Computed values

At the PBEsol level, barium strontium oxide (BaSr₃O₈) (Pmm2, #25) shows a calculated bandgap of 2.42 eV.
According to HSE06, intermetallic CrNiCo₄Al₂ (R-3m, #166) has a calculated bandgap of 0.00 eV.
According to HSE06, Mo3InO9 (P6mm) (+2.4% uniaxial strain along [0001]) has a calculated bandgap of 0.00 eV.
At the mTASK level, barium tin oxide (Ba₃SnO₄) (Amm2, #38) shows a calculated bandgap of 3.23 eV.
According to HSE06, intermetallic Pd₄AuCuSn₂ (Pmmm, #47) has a calculated bandgap of 0.00 eV.
According to B3LYP, Mg2Hg2ZnSe5 (Imm2) (on the lattice of Mg2Cd2ZnSe5) has a calculated bandgap of 1.93 eV.
At the HSE06 level, tin sulfide (SnS) (Cmcm, #63) (fixed ZnS cell) shows a calculated bandgap of 0.00 eV. Experimentally, unstrained SnS (orthorhombic layered, Pnma) has a band gap of 1.15 eV (80 K, optical absorption).
At the PBEsol level, Ga₂TeSe (Ima2, #46) shows a calculated bandgap of 0.00 eV. Experimentally, GaTe0.5Se0.5 (alloy, monoclinic, C2/m) has a band gap of 1.8 eV (nanostructure, photoluminescence).
At the MS1 level, scandium manganese sulfide (ScMnS₃) (Pnma, #62) shows a calculated bandgap of 0.00 eV.
At the r2SCANh level, cadmium zinc telluride (Cd₂Zn₃Te₅) (I-4m2, #119) shows a calculated bandgap of 1.94 eV. When Cd0.4Zn0.6Te (alloy, zinc blende, F-43m) is measured, the optical gap is 1.7 eV (film, direct; thermally evaporated, annealed at 400 C in Ar, UV-VIS-NIR spectroscopy).
At the HSE06 level, silver indium iodide (AgIn₄I₅) (R-3m, #166) shows a calculated bandgap of 1.65 eV.
At the AM05 level, Ga₂B₂NAs₃ (Amm2, #38) shows a calculated bandgap of 0.00 eV.
According to HSE06, double perovskite OsLa₂LiO₆ has a calculated bandgap of 2.04 eV.
According to DD-r2SCANH, Sr2TeI2 (P-3m1) has a calculated bandgap of 4.36 eV.
At the HSE06+D3 level, magnesium aluminum sulfide (MgAl₂S₄) (R-3m, #166) shows a calculated bandgap of 3.05 eV. Experimentally, MgAl2S4 (Pnma) has a band gap of 4.33 eV (single crystal, 13 K, optical absorption).
At the MS-B86bl level, Sr2Ir2Al7Cd (P2/m) shows a calculated bandgap of 0.00 eV.
According to PBEsol+DMFT, intermetallic Nb₂Mg (I4/mmm, #139) has a calculated bandgap of 0.00 eV.
According to HSE06, Al₂Y₆CN (P4/mmm, #123) has a calculated bandgap of 0.00 eV.
At the r2SCAN level, intermetallic NbV₅ (Cmmm, #65) ((001) in-plane biaxial strain of -1%) shows a calculated bandgap of 0.00 eV.
According to PBEsol, strontium rhodium platinum silicide (Sr₂RhPt₃Si₄) (P-4m2, #115) has a calculated bandgap of 0.00 eV.
At the HSE06 level, SnGeSi₆ (I-4, #82) ((100) in-plane biaxial strain of +2.4%) shows a calculated bandgap of 0.74 eV.
According to B3LYP, CSe2 (Pnma) has a calculated bandgap of 3.57 eV.
At the HSE06+D3(BJ) level, C₁₄H₄S₁₂ (P-1, #2) ((010) in-plane biaxial strain of +2.4%) shows a calculated bandgap of 2.05 eV.
According to RS-DDH, rubidium technetium oxide (Rb₃TcO₄) (I-42m, #121) (+2% strain along the [100] axis, no transverse cell relaxation) has a calculated bandgap of 3.35 eV.